Computed values

formula  symmetry  system  method  remark  result  experiment
ScTiP2  R-3m  -  AM05  -  calculated E_gap 0.00 eV  -
Ti2AgAl3  P3m1  -  AM05  -  density of electronic states g(E) within roughly 0.2 eV on either side of the Fermi level 0.718 states/eV per atom  -
CaYSn2  Amm2  -  TPSS  -  V/N 28.5 Å^3/atom  -
ordered Na0.5Li0.5AuF4  C2/m  -  TASK  doubtful  directionally averaged hole effective mass (harmonic mean) 3.861 m_0  -
Ga4GeSb2Te  I-42m  -  PBEsol  -  isotropic shear modulus μ (Hill approximation) 30.41 GPa; VRH-averaged elastic modulus E 76.15 GPa; elastic constant C11 79.31 GPa; elastic constant C12 37.38 GPa; elastic constant C13 36.73 GPa; elastic constant C33 80.58 GPa  -
ordered Al0.2In0.8P0.8Sb0.2  P1  -  HISS  -  V/N 25.7 Å^3/atom  -
ordered AgIn0.5Al0.5SSe  P1  -  r2SCAN  -  minimum optical phonon frequency ω_min at the Γ point (imaginary modes negative) 29.05 cm⁻¹  -
InAl4BiSb4  Cm  -  HSE06  -  mass density 4.936 g/cm3; mean nearest-neighbor separation 2.691 Å; cell length a 14.72 Å; lattice parameter b 4.437 Å; c 10.87 Å; β (conventional cell) 119.4 deg  -
Be5Pt  F-43m  +3.38% shear strain between [001] and [110]  PBEsol  -  energy difference ΔE with respect to the unstrained lattice 5.136 meV per atom; shear stress 5.543 GPa  -
CaNiLiGa  R3m  -  r2SCAN  doubtful  mean Fermi speed 4.649 10⁵ m/s  -
SrAl2S4  I422  -  HSE06  without LO-TO splitting  highest-frequency Γ mode without LO–TO splitting 520 cm⁻¹  -
SrMg5  P6/mmm  -  PET-OMat-S (machine-learned potential)  -  minimum optical phonon frequency ω_min at the Γ point (imaginary modes negative) 41.87 cm⁻¹  -
TiOs2Sn  Fm-3m  on the lattice of TiOs2Ge  PBEsol  without LO-TO splitting  highest-frequency Γ mode without LO–TO splitting 271 cm⁻¹  -
CdZn2S2Se  I-4m2  at 2 GPa  r2SCAN  -  volumetric change -2.731 %  -
Pt4Zn6LiAu  I4/mmm  -  HSE12s  -  density of electronic states g(E) within roughly 0.4 eV on either side of the Fermi level 0.192 states/eV per atom  -
TiCuB  Cmcm  -  PBEsol  -  density of electronic states g(E) within roughly 0.2 eV on either side of the Fermi level 0.348 states/eV per atom  -
MoPt2-type VPt2  Immm  -  mBEEF  -  V/N 14.0 Å^3/atom  volume = 14.39 Å³/atom (diffraction)
AlB2-type lutetium diboride  -  -  HSE06  -  density of electronic states g(E) within roughly 0.4 eV on either side of the Fermi level 0.218 states/eV per atom  -
Ruddlesden–Popper Sr3Ti2O7  I4/mmm  +1.6% biaxial strain in the (001) plane  r²SCAN+D3(BJ)-ATM  -  V/N 13.1 Å^3/atom  unstrained Sr3Ti2O7 (I4/mmm): volume = 12.92 Å³/atom (diffraction)
Mg3Cd2ZnSe6  P3m1  keeping the Mg3Cd2ZnS6 lattice  r²SCAN+D3(BJ)-ATM  -  calculated minimum direct energy gap 1.996 eV  -
Ga7P4As2Sb  R3m  -  PET-OMat-S (machine-learned potential)  -  V/N 22.9 Å^3/atom  -
VO3  P6322  -  r2SCAN  -  mass density 3.666 g/cm3; mean nearest-neighbor separation 1.843 Å; cell length a 4.892 Å; c 4.325 Å; mean distance between the vanadium site and the 6 closest atoms 1.843 Å  -
BeHg3S4  I-42m  -  PET-OMat-S+D3(BJ) (machine-learned potential)  -  elastic constant C44 30.38 GPa; polycrystalline Poisson's ratio ν (Hill average) 0.345; longitudinal sound velocity vl (polycrystalline) 3.720 km/s; aggregate shear-wave velocity VS 1.808 km/s; elastic Debye temperature θD 215.2 K  -
NbTa2MoB4  Amm2  -  MS-PBEl  -  formation energy -0.72 eV/atom  -
LuAl2Ga2N5  R3m  -  PBEsol  -  electron band mass 0.23 m_0  -
AgGa3As2S2  P-4m2  keeping the AgGa3As2Se2 lattice  PBEsol  without LO-TO splitting  highest-frequency Γ mode without LO–TO splitting 301 cm⁻¹  -
ordered RbInSi0.5Ge1.5O6  P1  -  r²SCAN+D3(BJ)  -  ⟨ε∞⟩ 3.239; direction-averaged n(0) 1.800  -
Ti2W3  R-3m  +3% biaxial strain in the (0001) plane, other dimensions held  EAM (force field)  -  minimum optical phonon frequency ω_min at the Γ point (imaginary modes negative) 120.7 cm⁻¹  -
In3GaAs4  P-4m2  +0.75% biaxial strain in the (110) plane  BEEF-vdW  -  minimum optical phonon frequency ω_min at the Γ point (imaginary modes negative) 43.47 cm⁻¹  -
ZrTi4MoN6  P3m1  -  optPBE-vdW  -  density of electronic states g(E) within roughly 0.4 eV on either side of the Fermi level 0.493 states/eV per atom  -
WNbGe2Si2  Cm  -  SCAN  -  density of electronic states g(E) within roughly 0.2 eV on either side of the Fermi level 0.261 states/eV per atom  -
BiSbSTeSe  Cm  -  rVV10  -  V/N 30.4 Å^3/atom  -